First-principles data

[PET-OMat-S+D3(BJ) (machine-learned potential)] C8 Si7 Sn1 [Cm] (remark: without LO-TO splitting): highest optical phonon frequency at Γ = 929 cm-1
[CHGNet 0.3.0 (machine-learned potential)] Ba1 Ca1 Nb2 O6 [P4/mmm] (remark: without LO-TO splitting): highest optical phonon frequency at Γ = 429 cm-1
[GFN1-xTB (tight binding)] TaWMo2S8 [Pmm2] (remark: without LO-TO splitting): highest optical phonon frequency at Γ = 411 cm-1
[DFT (PBE)] MoP [P-6m2], +2% biaxial strain in the (10-10) plane, other dimensions held (remark: without LO-TO splitting): highest optical phonon frequency at Γ = 374 cm-1; vs experimental value: unstrained MoP (P-6m2): highest zone-centre phonon = 409 cm⁻¹ (single crystal, Raman at room temperature)